Computed values

We ran B1WC on zinc molybdenum oxide in #88 (at 4 gigapascals) and found that its calculated smallest direct gap is 3.048 eV. In the lab, ZnMoO4 (P2/c) at ambient pressure shows a band gap of 3.17 eV (powder, diffuse reflectance).

When B20 manganese silicide is calculated with PBEsol (remark: without LO-TO splitting), the top optical phonon is 481 cm-1. In the lab, MnSi (P213) shows a highest zone-centre phonon of 452 cm⁻¹ (single crystal, 17 K, Raman scattering).

When Ag₃BiSe₄ in #215 is calculated with MS2, the energy of formation is 0.02 eV/atom.

When AgTl₂AsTe₂ in #119 is calculated with r²SCAN+SOC, the volume is 33.5 Å³/atom.

When Y₂CS in #160 (under biaxial strain of -0.75% in the (11-20) plane) is calculated with r2SCAN, the lattice constant a is 3.664 Å, the lattice constant c is 19.45 Å, the density is 4.859 g/cm³, the mean distance to the nearest neighbour is 2.580 Å, the shortest distance from S to its first shell of neighbours is 2.824 Å and the longest distance from S to its first shell of neighbours is 2.866 Å.

When ScPtCu in #107 is calculated with TM, the density of states within about 0.2 eV of the Fermi level is 0.546 states/eV per atom and the mean Fermi velocity is 4.263 10⁵ m/s.

When Mg₄ZnS₂TeSe₂ in #8 is calculated with BEEF-vdW, the volume is 26.1 Å³/atom.

We ran r2SCAN on CdAl₂SeTe₃ in #1 (-1.5% uniaxial deformation along [010]) and found that its energy relative to the unstrained cell is 0.672 meV/atom and its uniaxial stress, positive in tension is -0.457 GPa.